Calculated properties

With HSE06, we obtain for Nb₄IrRhAl₆ (space group No. 164) a density of electronic states g(E) within roughly 0.4 eV on either side of the Fermi level of 0.419 states/eV per atom.
With BEEF-vdW, we obtain for neutral V_As (site 3 of 3) in Ga₂NAs (space group No. 6) (24-atom host supercell) a density of electronic states g(E) within roughly 0.4 eV on either side of the Fermi level of 0.147 states/eV per atom.
With BEEF-vdW, we obtain for Ni₈Ge (space group No. 139) a density of electronic states g(E) within roughly 0.4 eV on either side of the Fermi level of 1.370 states/eV per atom and a largest atomic spin magnetic moment of 0.372 μ_B.
Calculations on ThSi2-type YSi2 (space group I41/amd) with HISS yield a density of electronic states g(E) within roughly 0.4 eV on either side of the Fermi level of 0.314 states/eV per atom.
Calculations on neutral V_La in LaAg₆Al₂ (space group No. 123) (36-atom host supercell) with r²SCAN yield a density of electronic states g(E) within roughly 0.4 eV on either side of the Fermi level of 0.399 states/eV per atom.
Calculations on neutral V_Ge in YRhAl₄Ge₂ (space group No. 166) (32-atom host supercell) with PBEsol yield a density of electronic states g(E) within roughly 0.4 eV on either side of the Fermi level of 0.312 states/eV per atom.
Calculations on Mg₂Sc₃Ni₃ (space group No. 193) with TASK yield a density of electronic states g(E) within roughly 0.4 eV on either side of the Fermi level of 0.703 states/eV per atom.
Calculations on CuPt₂NiAl₄ (space group No. 47) with r2SCAN+rVV10 yield a density of electronic states g(E) within roughly 0.4 eV on either side of the Fermi level of 0.284 states/eV per atom.
With r2SCAN+D3(BJ)-ATM, we obtain for Nb₃S₄ (space group No. 176) a density of electronic states g(E) within roughly 0.4 eV on either side of the Fermi level of 0.404 states/eV per atom.
Calculations on Au_Pt in CaLaPt₄ (space group No. 216) (1 of 16 replaced) with HSE06 yield a density of electronic states g(E) within roughly 0.4 eV on either side of the Fermi level of 0.460 states/eV per atom.
With SOGGA, we obtain for Cu₃ZnAl₂ (space group No. 74) a density of electronic states g(E) within roughly 0.4 eV on either side of the Fermi level of 0.189 states/eV per atom.
Calculations on Zr_Pt in L12 TiPt₃ (8.33% Zr doping) with r²SCAN yield a density of electronic states g(E) within roughly 0.4 eV on either side of the Fermi level of 0.703 states/eV per atom.
With optB88-vdW, we obtain for MgV₂O₄ (space group No. 74) a density of electronic states g(E) within roughly 0.4 eV on either side of the Fermi level of 0.417 states/eV per atom, a DOS spin polarization near E_F of 92.55 % and a largest atomic spin magnetic moment of 2.013 μ_B. Experimentally, MgV2O4 (tetragonally distorted spinel, I-4m2) has an ordered moment of 0.47 μB (for V, neutron diffraction).
With HSE06, we obtain for HfCoAs (space group Pnma) a density of electronic states g(E) within roughly 0.4 eV on either side of the Fermi level of 0.207 states/eV per atom.
With PBEsol, we obtain for Ca substituting for Sr (next to 6 P and 8 Pd) in Sr2Pd3P3 (space group Immm) (25% Ca) a density of electronic states g(E) within roughly 0.4 eV on either side of the Fermi level of 0.369 states/eV per atom.
Calculations on MgMnPd14 (space group P4/mmm) with r2SCAN+rVV10 yield a density of electronic states g(E) within roughly 0.4 eV on either side of the Fermi level of 1.042 states/eV per atom, a DOS spin polarization near E_F of -14.39 % and a largest atomic spin magnetic moment of 4.274 μ_B.